DFT results

According to hybrid DFT (HSE06), In3SbTe2 in Immm (at 0.5 GPa) (remark: without LO-TO splitting) has a highest Γ-point phonon frequency of 131 cm^-1.

According to DFT (r2SCAN), Hg5SSe4 in R3m (remark: without LO-TO splitting) has a highest Γ-point phonon frequency of 246 cm^-1.

At the DFT-PBEsol level, Li6NBr3 in P-3m1 (remark: without LO-TO splitting) shows a highest Γ-point phonon frequency of 677 cm^-1.

At the SevenNet-l3i5 (machine-learned potential) level, orthorhombic TbGeBi in No. 63 (remark: without LO-TO splitting) shows a highest Γ-point phonon frequency of 142 cm^-1.

At the DFT-PBEsol level, monoclinic Ca₄Pd₄MgZn in No. 12 (remark: without LO-TO splitting) shows a highest Γ-point phonon frequency of 299 cm^-1.

At the DFT (r2SCAN) level, rhombohedral AcRhH₆ in No. 166 (remark: without LO-TO splitting) shows a highest Γ-point phonon frequency of 1998 cm^-1.

According to DFT-PBEsol, GaAl3N4 in P-4m2 (-1% biaxial strain in the (100) plane) (remark: without LO-TO splitting) has a highest Γ-point phonon frequency of 822 cm^-1.

At the DFT-PBEsol level, trigonal Zr₃C₂ in No. 164 (+1.5% biaxial strain in the (11-20) plane) (remark: without LO-TO splitting) shows a highest Γ-point phonon frequency of 569 cm^-1.

According to hybrid DFT (HSE06), tetragonal Au₂PdCuIn₂ in No. 115 (remark: without LO-TO splitting) has a highest Γ-point phonon frequency of 166 cm^-1.

At the DFT-PBEsol level, monoclinic ZnSc₂GeN₄ in No. 6 (remark: without LO-TO splitting) shows a highest Γ-point phonon frequency of 708 cm^-1.

At the DFT-PBEsol level, monoclinic Nb₁₀PbSi in No. 12 (remark: without LO-TO splitting) shows a highest Γ-point phonon frequency of 284 cm^-1.

According to MACE-MPA-0 (machine-learned potential), hexagonal Ru₆Ge₂Si in No. 174 (remark: without LO-TO splitting) has a highest Γ-point phonon frequency of 389 cm^-1.

At the PBEsol+D3(BJ) level, wurtzite ZnSe in P63mc (remark: without LO-TO splitting) shows a highest Γ-point phonon frequency of 226 cm^-1. Experimentally, ZnSe (zincblende, F-43m) has a highest zone-centre phonon of 207 cm⁻¹ (Raman scattering).

At the hybrid DFT (HSE06) level, tetragonal PdCuAsSe in No. 129 (remark: without LO-TO splitting) shows a highest Γ-point phonon frequency of 220 cm^-1.

At the DFT (r2SCAN) level, tetragonal SrRhSi in No. 129 (on the lattice of SrCoSi) (remark: without LO-TO splitting) shows a highest Γ-point phonon frequency of 393 cm^-1.

At the HSE03 level, rhombohedral KICl₂ in No. 166 (on the lattice of RbICl2) (remark: without LO-TO splitting) shows a highest Γ-point phonon frequency of 266 cm^-1.